According to DFT (PBEsol), PbCdSnS3 (P3m1, no. 156) has a computed bandgap energy of 0.3 eV.
At the rev-vdW-DF2 level, LaGeTe3 (P-31m, no. 162) (constrained to the LaSiTe3 lattice) shows a computed bandgap energy of 0.5 eV.
According to PBEsol+DMFT, Ag2Li2TiS4 (I-42m, no. 121) (uniaxial strain ∥ [001]: -2%) has a largest screened d-shell local moment in the paramagnetic phase of 0.057 μB and an instantaneous d-shell moment (maximum over sites) of 1.515 μB.
According to DFT (PBEsol), PdCo2Pt5Ni2 (P2/m, no. 10) (uniaxial strain ∥ [100]: +2%) has a D(E) averaged from about 0.2 eV below to about 0.2 eV above E_F of 1.196 states/eV per atom, a spin polarisation of the electronic states near the Fermi level of -48.82 %, a largest atomic spin magnetic moment of 1.934 μB, an elastic strain energy of 4.771 meV/atom and a uniaxial stress (+ tensile, − compressive) of 5.656 GPa.
At the DFT (PBEsol) level, CoRh3Cu4Al8 (Imm2, no. 44) (+0.75% (001) biaxial strain) shows a D(E) averaged from about 0.4 eV below to about 0.4 eV above E_F of 0.134 states/eV per atom, an elastic strain energy of 1.427 meV/atom and a mean in-plane normal stress in the tension-positive convention of 2.710 GPa.
According to SevenNet-0 (machine-learned potential), NaUF6 (R-3, no. 148) has a mean atomic volume of 17 Å³/atom.
At the HSE06 hybrid DFT level, ordered Mg0.2Zn0.4Hg0.4Te (Cm, no. 8) shows a computed min. direct gap of 1.306 eV.
At the HISS level, C16H11ClO (P1, no. 1) (uniaxial strain ∥ [010]: +1.5%) shows a computed min. direct gap of 3.400 eV and an orientationally averaged effective hole mass (harmonic average) of 2.880 m_0.
According to DFT (PBEsol), IrZn7 (Fm-3m, no. 225) has a D(E) averaged from about 0.2 eV below to about 0.2 eV above E_F of 0.423 states/eV per atom.
According to PET-OMAD-S (machine-learned potential), ordered MgS0.25Se0.75 (Amm2, no. 38) (+1.2% (001) biaxial strain) has an elastic strain energy of 0.797 meV/atom and a mean in-plane normal stress in the tension-positive convention of 0.404 GPa.
According to PET-OMat-S (machine-learned potential), ZrTa6Nb2 (P-3m1) has an elastic constant C44 of 31.75 GPa, a Poisson's ratio from the Hill-averaged bulk and shear moduli of 0.416, a polycrystalline longitudinal sound velocity of 3.835 km s⁻¹, a transverse acoustic velocity v_T in polycrystalline form of 1.454 km s⁻¹ and a Debye characteristic temperature from elastic data of 184.8 K.
According to DFT (PBEsol), MnCo2Pt5Ni2 (P2/m, no. 10) has an average of the 12 shortest interatomic distances from the Mn site of 2.660 Å.
At the WC level, AgCuHgPbS4 (I-4, no. 82) (remark: doubtful: it includes the strain energy of another functional's geometry) shows a formation energy of -0.2 eV atom⁻¹.
According to PET-OMAD-S (machine-learned potential), Tl5Br4I (C2/m) (remark: without LO-TO splitting) has a top zone-centre optical mode of 87 cm-1.
According to PET-MAD-S 1.6 (machine-learned potential), CaPdAlGe (R3m, no. 160) has a bulk modulus B of 70 GPa.
At the DFT (PBEsol) level, Al2W2O7 (C2/m) shows a D(E) averaged from about 0.4 eV below to about 0.4 eV above E_F of 0.239 states/eV per atom.
At the EAM (force field) level, Pt5Cu (P-6m2, no. 187) shows an elastic constant C44 of 41.07 GPa, a Poisson's ratio from the Hill-averaged bulk and shear moduli of 0.388, a polycrystalline longitudinal sound velocity of 3.893 km s⁻¹, a transverse acoustic velocity v_T in polycrystalline form of 1.664 km s⁻¹ and a Debye characteristic temperature from elastic data of 230.1 K.
At the HSE06+D3 level, InGaAlTe3 (Cm, no. 8) (+2.4% (001) biaxial strain) shows a maximum first-shell bond length around tellurium of 2.860 Å and a strain perpendicular to the (001) plane of -0.482 %.
At the HSE06 hybrid DFT level, BaPd2Sb2 (C2/m) (at 3 GPa) shows a computed bandgap energy of 0.0 eV.
According to HSE06 hybrid DFT, BaPbAl4S8 (P422, no. 89) (+3% (100) biaxial strain) has a computed bandgap energy of 4.0 eV.
At the MS-B86bl level, FePtPd2 (P3m1, no. 156) (all spins aligned parallel) shows a magnetic moment per atom of 1.0 Bohr magnetons per atom.
According to DFT (PBEsol), C24H56BiI9N4 (P-1) (-1.5% uniaxial strain along [010]) has a mean atomic volume of 12 Å³/atom. Measurements on unstrained C24H56BiI9N4 (P-1) find a volume of 12.49 Å³/atom (290 K, diffraction).
At the optPBE-vdW level, YCrFeCoC (Pmmm, no. 47) (-3% (001) biaxial strain) shows a D(E) averaged from about 0.2 eV below to about 0.2 eV above E_F of 0.789 states/eV per atom, a spin polarisation of the electronic states near the Fermi level of -22.25 % and a largest atomic spin magnetic moment of 1.221 μB.
At the r2SCAN meta-GGA level, LaFeC2 (Cc, no. 9) (constrained to the CeFeC2 lattice) shows a D(E) averaged from about 0.2 eV below to about 0.2 eV above E_F of 0.359 states/eV per atom, a spin polarisation of the electronic states near the Fermi level of -48.47 % and a largest atomic spin magnetic moment of 1.298 μB.
At the LDA+U level, Sr2CoN2O8 (C2/m) (at 2 GPa) shows a largest atomic spin magnetic moment of 2.550 μB.
According to PET-OMAD-S+D3(BJ) (machine-learned potential), Rb2ZnSnTe4 (I-42m, no. 121) has a mean atomic volume of 31 Å³/atom.
According to HSE06 hybrid DFT, CoAl2SO8 (Cmmm, no. 65) has an a-axis length of 5.864 Å, a lattice parameter b of 6.231 Å, a c lattice constant of 5.480 Å, a mass density of 4.527 g/cm³, a mean distance to the closest neighbouring atom of 1.710 Å and a minimum first-shell coordination distance d_min of Al of 1.806 Å.
At the HSE06+D3 level, Mg2Ga2S5 (P-3m1, no. 164) (-2% (0001) biaxial strain) shows a mean atomic volume of 19 Å³/atom.
According to DFT (PBEsol), MnFeCo2Ni (Fmm2) (+1.2% biaxial strain in the (001) plane) has a magnetic moment per atom of 1.5 Bohr magnetons per atom.
According to r2SCAN+SOC, TaNb2Mo2W6 (Cm) has a computed bandgap energy of 0.0 eV.
According to BEEF-vdW, HfCdMg2 (P4/mmm, no. 123) has a formation energy of 0.1 eV atom⁻¹.
At the HSE06 hybrid DFT level, Sr4Zr3O10 (I4/mmm, no. 139) shows a computed min. direct gap of 5.126 eV.